DFT results

[DFT-HSE06] monoclinic Y₂OsNiSi₃Ge (Pm, no. 6): theoretical band gap = 0.00 eV
[HISS] Y3Cu4Si2 (C2/m), (110) surface, 7.6 Å film: theoretical band gap = 0.00 eV
[r2SCAN+rVV10] tetragonal Fe₇Ir(1 0 0) (I4/mmm, no. 139), 10.1 Å thick layer: theoretical band gap = 0.00 eV
[DD-RSH-CAM] orthorhombic MgTiN₂ (Pnma, no. 62): theoretical band gap = 2.03 eV
[TASK] monoclinic ordered MgS₀.₂Te₀.₂Se₀.₆ (Cm, no. 8): theoretical band gap = 4.00 eV
[DFT-r2SCAN] tetragonal Sc₂SiO₅ (I4₁/amd, no. 141): theoretical band gap = 3.23 eV
[HISS] trigonal YAgS₂(112̄0) (P3m1, no. 156), 4.0 Å thick layer: theoretical band gap = 3.64 eV
[DFT-r2SCAN] monoclinic Mn₃Fe₃Sn₂ (Pm, no. 6): theoretical band gap = 0.00 eV
[TM] SrGa2Al (Pnma): theoretical band gap = 0.00 eV
[RS-DDH] Ba2Sr4N3H3 (C2/m): theoretical band gap = 2.87 eV
[DFT-r2SCAN] tetragonal Rh₅CoAl₄(1 1 0) (P4/mmm, no. 123), 8.3 Å thick layer: theoretical band gap = 0.00 eV
[DFT (LDA)] orthorhombic Ta₂Au (Fmmm, no. 69): theoretical band gap = 0.00 eV
[DFT-HSE06] trigonal CaZnO₂(101̄0) (P3₁21, no. 152), 6.3 Å thick layer: theoretical band gap = 3.66 eV
[r2SCAN+SOC] Zr2AuAg (P4/mmm), (110) surface, 4.3 Å film: theoretical band gap = 0.00 eV
[DFT-r2SCAN] triclinic CuAgAs₂O₄ (P1, no. 1) (remark: doubtful: two programs disagree under PBEsol): theoretical band gap = 2.26 eV
[DFT (LDA)] tetragonal AlB₂As₃(1 0 0) (I4̄m2, no. 119), 8.9 Å thick layer: theoretical band gap = 0.00 eV
[DFT-HSE06] PdZrSb2 (P4/nmm), (100) surface, 8.5 Å film: theoretical band gap = 0.00 eV
[DFT-HSE06] monoclinic YScMn₂CSi₂(0 1 0) (Cm, no. 8), 9.2 Å thick layer: theoretical band gap = 0.00 eV
[PBEsol+SOC] tetragonal TiAgAl₂(1 0 0) (I4̄m2, no. 119), 5.8 Å thick layer: theoretical band gap = 0.00 eV
[DFT-r2SCAN] LaPdGaAl2 (Imm2): theoretical band gap = 0.00 eV
[DFT-HSE06] Cd2ZnSe3 (P31m): theoretical band gap = 1.73 eV; vs expt.: Cd2ZnSe3 (alloy, P63mc): band gap 1.99 eV (295 K, photoluminescence)
[mBEEF] triclinic ordered FeAsTe₀.₇₅Se₀.₂₅ (P1, no. 1): theoretical band gap = 0.97 eV
[DFT-HSE06] tetragonal YNi₂Sb₂(1 0 0) (P4/nmm, no. 129), 8.7 Å thick layer: theoretical band gap = 0.00 eV
[TASK] monoclinic BaBi₂O₄ (C2/m, no. 12), isolated sheet, layer count 2: theoretical band gap = 4.01 eV